PET-MAD-S 1.6 (machine-learned potential) gives In2AlP2As (P3m1) a shear modulus (Hill average) of 32.47 GPa, a Young's modulus (Hill average) of 83.64 GPa, an elastic constant C11 of 116.2 GPa, an elastic constant C12 of 44.49 GPa, an elastic constant C13 of 36.20 GPa and an elastic constant C33 of 125.6 GPa.
mBEEF gives Ti3InB (Pm-3m) a density of states within about 0.2 eV of the Fermi level of 0.670 states/eV per atom.
HSE predicts that RuPb (Pm-3m) (remark: doubtful) has a density of states within about 0.2 eV of the Fermi level of 0.195 states/eV per atom.
GGA-PBEsol predicts that YSc₂Ni₃ (P4/mmm) has a bulk modulus of 109 GPa.
DFT-LDA predicts that Ir5Co3 (P4/mmm) has a density of states within about 0.2 eV of the Fermi level of 1.304 states/eV per atom, a spin polarisation near the Fermi level of -4.09 % and a largest spin moment on one atom of 0.978 μB.
PET-MAD-S 1.6 (machine-learned potential) predicts that HfNbMo2N4 (P2/m) (remark: without LO-TO splitting) has a highest zone-center phonon of 558 cm⁻¹.
DD-RSH-CAM gives Sr₂Sb₂O₂S₃ (C2/m) ((001) in-plane biaxial strain of +1.2%) a theoretical smallest direct gap of 1.799 eV. When unstrained Sr2Sb2O2S3 (P21/c) is measured, the band gap is 2.44 eV (powder, diffuse reflectance).
HSE predicts that Ag₃TeO₄F (P-43m) has a theoretical smallest direct gap of 2.125 eV.
HSE gives SrCa₃S₄ (P4/mmm) (+1.5% [110] uniaxial strain) a volume of 24.5 Å³ per atom.
AM05 predicts that tetragonal SrCuO₂ has a density of states within about 0.2 eV of the Fermi level of 0.183 states/eV per atom and a mean Fermi velocity of 6.601 10⁵ m/s.
GGA-PBEsol predicts that MoSi2-type Au₂Al (+1.6% axial strain along [110] at fixed cross-section) (remark: without LO-TO splitting) has a highest zone-center phonon of 200 cm⁻¹.
GGA-PBEsol predicts that Na₂CaSnSTe₃ (Cm) ((100) in-plane biaxial strain of +3%) has an energy relative to the unstrained cell of 4.428 meV/atom and a mean in-plane stress, positive in tension of 0.663 GPa.
r2SCAN+D3(BJ) gives BaTaNbO6 (Cm) (remark: doubtful: it includes the strain energy of another functional's geometry) an energy of mixing from BaTa2O6 and BaNb2O6 in the C2/m structure of -0.182 meV/atom.
GGA-PBEsol gives HfInTe₂ (R-3m) (in the HfInSe₂ lattice) a resistivity times mean free path, ρλ (in the basal plane) of 14.20 10⁻¹⁶ Ω m² and a resistivity times mean free path, ρλ (along c) of 17.09 10⁻¹⁶ Ω m².
GGA-PBEsol gives TaSi₂CGe₂ (Imm2) an elastic Debye temperature of 296.9 K.
PET-OMAD-S (machine-learned potential) predicts that Au₃AlRh₂S₆ (C2/m) has a shear modulus (Hill average) of 31.69 GPa, a Young's modulus (Hill average) of 85.93 GPa, a highest zone-centre vibration of the computed cell of 437.2 cm⁻¹, an energy of mixing from AuRhS2 and AuAlS2 in the R-3m structure of -17.22 meV/atom, a Poisson's ratio (Hill average) of 0.356 and a longitudinal speed of sound in a polycrystal of 4.321 km/s.